| crystal | space group | case | measured | functional | remark | result |
|---|---|---|---|---|---|---|
| GaInSSe | P3m1, #156 | - | - | HSE06@PBE | - | calculated energy gap 1.38 eV |
| (11-20)-oriented Pb2RbAsBr2 surface | P-6m2, #187 | 8.6 Å film | - | r2SCAN+rVV10 | - | E_surf 0.36 J/m^2 |
| ordered Sc0.5Al0.5N | Cm, #8 | - | - | DFT-PBEsol | doubtful: it includes the strain energy of another functional's geometry | formation energy from the elements -1.80 eV atom⁻¹ |
| (10-10)-oriented Al2Ru4NbTi surface | R-3m, #166 | 6.2 Å film | - | WC | - | calculated energy gap 0.00 eV |
| (100)-oriented tetragonal hafnium(IV) oxide surface | - | 19.7 Å film | bulk HfO2 (monoclinic, P21/c): smallest direct gap 5.61 eV (powder, 300 K, diffuse reflectance) | HSE06@PBE | - | calculated minimum direct energy gap 5.526 eV |
| CdZn2Mg3O6 | P31m, #157 | Ga-for-Zn substitution (Ga_Zn), 1 in 6 | - | DFT (r2SCAN) | - | a 5.755 angstrom; cell length c 5.247 angstrom; average bond length at the dopant site (4 nearest neighbors) 1.866 angstrom; relative change in volume per atom 0.518 % |
| YAlO3 | - | (11-20) film, about 11 Å thick, with Se for the outermost O | - | HSE06@PBE | - | calculated minimum direct energy gap 3.893 eV |
| MoRe3O12 | P4/mmm, #123 | neutral Re self-interstitial (Re_i), 32-atom cell, from the pure elements | - | r2SCAN+rVV10 | doubtful: it includes the strain energy of another functional's geometry | energy of formation 2.69 eV |
| Na4Br3F | Pm-3m | - | - | DFT (r2SCAN) | - | mean atomic volume 23.7 Å3/atom |
| (010)-oriented Al4WTi surface | Amm2, #38 | 5.8 Å film | - | DFT-PBE | - | average nearest-neighbor distance 2.702 angstrom; extent of the slab's atomic coordinates along the surface normal 4.155 angstrom; smallest interatomic separation 2.583 angstrom |
| Au | Fm-3m | Co substituting for Au, 3.7% Co | - | DFT-PBEsol | - | a 4.065 angstrom; average bond length at the dopant site (12 nearest neighbors) 2.830 angstrom; relative change in volume per atom -1.224 % |
| ditantalum boride (Ta2B) | Pbcn, #60 | (001) surface, 8.4 Å film | - | DFT-PBE | - | electron work function 3.45 eV |